DFT (PBE) run on WNbSi4 (space group I41/amd), (001) surface, 12.0 Å film (remark: doubtful: it includes the strain energy of another functional's geometry) finished: γ_surf = 2.23 J/m^2
DFT (PBEsol) run on (0 0 1) FeSi-type PtAl surface, 4.9 Å thin film (remark: doubtful: it includes the strain energy of another functional's geometry) finished: γ_surf = 1.81 J/m^2
r2SCAN meta-GGA run on (0 0 1) alpha-SrSi₂ surface, 8.2 Å thin film finished: work function φ = 3.58 eV
PBE+D3(BJ) run on (11-20) hexagonal ZnS surface, 5.8 Å thin film finished: calculated minimum direct energy gap = 2.760 eV; vs expt.: bulk ZnS (2H, P63mc): band gap = 3.91 eV (2 K, gap at Gamma)
DFT (PBEsol) run on TiSi6C7 (space group R3m), Al substituting for Si (site 6 of 6), 5.56% Al finished: unit cell dimension a = 3.112 angstrom, lattice constant c = 53.96 angstrom, average nearest-neighbor distance at the 4-coordinate dopant site = 1.995 angstrom, atomic volume change ΔΩ/Ω0 = 0.790 %
DFT (PBE) run on ordered Pb₃C₂Sn₀.₅Ge₀.₅ (space group C2) finished: density of states N(E) averaged over approximately EF ± 0.4 eV = 0.242 states/eV per atom, ΔH_mix relative to Pb₃C₂Ge (C2221) and Pb₃C₂Sn (C2221) = 7.196 meV atom⁻¹
DFT-LDA run on CoNi3GeSi3 (space group Pm) finished: volume per atom = 11.7 Å³ per atom
DFT (PBEsol) run on VO₂(B) (space group C2/m), (1 0 0) surface plane, 17.2 Å thin film finished: work function φ = 4.59 eV; vs expt.: VO2 (P21/c): work function = 4.81 eV
r2SCAN meta-GGA run on (11-20) Ti₂TaW₃ surface (space group P3m1), 9.0 Å thin film finished: average nearest-neighbor distance = 2.649 angstrom, slab thickness d between the centres of the outermost atoms = 6.804 angstrom, closest atom–atom distance = 2.590 angstrom
DFT (PBE) run on (10-10) delafossite PdCoO₂ surface (space group R-3m), 5.0 Å thin film finished: density of states N(E) averaged over approximately EF ± 0.2 eV = 0.808 states/eV per atom
DFT (PBE) run on ordered Ga₀.₆Al₀.₄As₀.₄Sb₀.₆ (space group Cm), neutral aluminum vacancy (next to 3 As and 1 Sb), relative to the pure elements, supercell of 30 atoms (remark: doubtful: it includes the strain energy of another functional's geometry) finished: ΔEf = 2.93 eV
PBE+D3 run on akimotoite (MgSiO₃) (space group R-3), neutral oxygen vacancy, relative to the pure elements, supercell of 40 atoms (remark: doubtful: it includes the strain energy of another functional's geometry) finished: ΔEf = 6.44 eV
PBE+D3(BJ) run on P₄Te₃ (space group R-3m), neutral antisite tellurium on the phosphorus sublattice (3-fold site), supercell of 28 atoms, under tellurium-rich conditions finished: ΔEf = 0.42 eV
WC run on (1 1 0) ScTaGe₄ surface (space group F222), 4.4 Å thin film finished: density of states N(E) averaged over approximately EF ± 0.2 eV = 0.600 states/eV per atom
DFT (PBE) run on ZrSiC₂ (space group R3m), arsenic-for-carbon substitution (next to 1 Si), ε_biaxial = +3.6%, strain plane (0001) in the ordered-cell basis, doping level 1/14 (remark: doubtful: it includes the strain energy of another functional's geometry) finished: substitutional energy = 1.70 eV
r2SCAN meta-GGA run on kesterite Cu₂ZnGeTe₄, cobalt-for-copper substitution (site 1 of 2), doped with 25% cobalt and biaxially strained by +0.8% in the (001) plane (remark: doubtful: the moment doesn't fit the electron count, so bands are partly filled on this k-mesh) finished: net spin magnetic moment per cell = 2.125 Bohr magnetons, maximum local spin moment = 1.976 Bohr magnetons
DFT (PBEsol) run on ordered Ge₀.₅Si₀.₅O₂ (space group P2₁) finished: calculated max. energy gap near EF = 3.989 eV, calculated highest occupied to lowest unoccupied eigenvalue gap = 3.989 eV
optB88-vdW run on (1 0 0) HfSnO₄ surface (space group Cmmm), 6.8 Å thin film finished: γ_surf = 1.00 J/m^2
DFT (PBE) run on (11-20) Mg₂BeCd₂Te₅ surface (space group R3m), 4.5 Å thin film finished: VBM depth below vacuum = 5.76 eV
r2SCAN meta-GGA run on (11-20) NiAs-type NiBi surface, 4.1 Å thin film finished: γ_surf = 0.56 J/m^2
DFT (PBEsol) run on (0 0 1) rutile GeO₂ surface (space group P4₂/mnm), 4.4 Å thin film finished: calculated band gap = 0.46 eV; vs expt.: bulk GeO2 (rutile, P42/mnm): band gap = 4.68 eV (10 K, optical absorption)
DFT (PBE) run on PtSn4 (space group Ccce), (001) surface, 6.5 Å film finished: density of states N(E) averaged over approximately EF ± 0.2 eV = 0.521 states/eV per atom
DFT (PBE) run on (0 0 1) rutile-type RuO₂ surface, 10.8 Å thin film finished: density of states N(E) averaged over approximately EF ± 0.2 eV = 0.431 states/eV per atom
rev-vdW-DF2 run on Sn2SSe (space group P21/m), sheet, 1 layer finished: average nearest-neighbor distance = 2.680 angstrom, thickness between the outermost atoms = 8.461 angstrom, unit cell dimension a = 4.136 angstrom, unit cell dimension b = 4.378 angstrom